Within PBEsol+U+V, K2CoPdF6 (P-1) (element: Pd) is found to have an average U value from linear response theory of 5.67 eV, an average intersite interaction V with the ligands from linear-response theory of 1.34 eV and a fraction of d character at the top of the valence band in PBEsol+U+V of 40 %.

triclinic K2Tl8Se5 (P1, No. 1) was studied in r2SCAN+rVV10, where its modulus of rigidity (G) equals 11 GPa and its Young's modulus E equals 29 GPa.

Within PBEsol+DMFT at 600 K with U = 5.1 eV and a fixed double counting, rhombohedral Na4Ti3O6 (R-3m, No. 166) (u: 5.1, double counting: fixed, kelvin: 600) is found to have a share of the density of states projected onto magnetic ions at the poorer gap edge in dynamical mean-field theory (0 if there is no gap or a wide band sets it) of 0.0 %.

cubic Gd2CuZn (Fm-3m, No. 225) was studied in PBE, where its modulus of rigidity (G) equals 30.9 GPa and its Young's modulus E equals 79 GPa.

monoclinic Ti2VS4 (C2/m, No. 12) was studied in r2SCAN+D4, where its largest atom-resolved magnetic moment equals 1.95 μ_B, its magnetic polarization J equals 0.00 T, its unsigned degree of spin polarisation at E_F equals 0.0 % and its energy by which FM order is favored over the best competing order equals -86 meV per magnetic atom.

CaCo4O5 (C2/c) was studied in r2SCAN+U, where its calculated density equals 4.56 g/cc.

Within r2SCAN, tetragonal SrCrF4 (I4/mcm, No. 140) is found to have a magnetic moment per atom of 0.67 Bohr magnetons per atom.

Within r2SCANh, tetragonal sodium manganese dioxide (I4_1/amd, No. 141) is found to have a calculated smallest direct gap of 2.31 eV and a calculated density of 4.46 g/cc. Measurements on NaMnO2 (β, Pmmn) find a density of 4.2 g/cm³.

Within r2SCAN, tetragonal rubidium tantalate (P4mm, No. 99) is found to have a modulus of rigidity (G) of 35 GPa and a Young's modulus E of 89 GPa.

triclinic Ba3Si4B4O17 (P1, No. 1) was studied in r2SCAN+U ΔSCF, scaled to measurement, where its estimated lowest Eu²⁺ 4f→5d absorption energy equals 3.11 eV.

Within r2SCAN, tetragonal Ba2Co2Al2F3 (P4/nmm, No. 129) (spin polarization neglected) is found to have a V/N of 18.1 Å^3/atom.

tetragonal YRe4B4 (P4_2/n, No. 86) was studied in r2SCAN, where its enthalpy of formation equals -0.42 eV per atom.

KBS2 (R-3c) was studied in r2SCAN+rVV10, where its V/N equals 24.0 Å^3/atom. Measurements on it find a volume of 24.41 Å³/atom (diffraction).

RbPt3B2 (P6/mmm) was studied in r2SCAN, where its magnetic moment per atom equals 0.00 Bohr magnetons per atom.

HoO(OH) (R3m) was studied in r2SCAN (remark: 4f moments left out), where its magnetic moment per atom equals 0.00 Bohr magnetons per atom.

orthorhombic Ag3Ni2F7 (Amm2, No. 38) was studied in r2SCAN+U, where its V/N equals 13.2 Å^3/atom.